Simulation summary

Formula  Space group  Case  Theory  Remark  Result  measured
Na2SrCdSb2  Pmc2_1, No. 26  -  r²SCAN  -  mean mass of the heavier carrier 0.49 mₑ  -
MnCoGe  Pnma  -  r2SCAN, from the Fermi surface  -  mean plasma frequency 2.83 eV  -
Rb3TlF6  P2_1/c, No. 14  -  HSE06  -  theoretical least direct gap 5.92 eV  -
lead(II) telluride (PbTe)  R-3m, No. 166  temperature: 600, bands: hse06, doping: 20  Boltzmann transport at a constant relaxation time (r2SCAN's bands fitted to HSE06's, with spin-orbit coupling)  -  Seebeck coefficient with 10²⁰ electrons per cm³ at 600 K from the bands alone -112 μV/K; conductivity mass with 10²⁰ electrons per cm³ at 600 K 0.19 mₑ; complexity factor with 10²⁰ electrons per cm³ at 600 K 3.5; peak power factor with electrons at 600 K for 10 fs 18.2 μW/(cm K²); peak power factor with electrons at 600 K for 10 fs along the best axis 21.3 μW/(cm K²); ratio of the best axis's peak power factor with electrons at 600 K to the worst axis's at that doping 1.3  -
Na4Zr2Si3O12  R-3c  -  r²SCAN  -  volume 12.9 Å³ per atom  volume = 12.56 Å³/atom (diffraction)
BaAuPb3  Cmmm, No. 65  -  r²SCAN  -  volume 32.7 Å³ per atom  -
Ni2TaTe3  P21/m  -  r2SCAN+rVV10  the magnetic order is undecided  net moment 0.08 μB per atom  -
tungsten(VI) oxide (WO3)  Cm, No. 8  -  r2SCAN+U  -  density 6.90 g/cm³  WO3 (monoclinic, P21/c): density = 7.2 g/cm³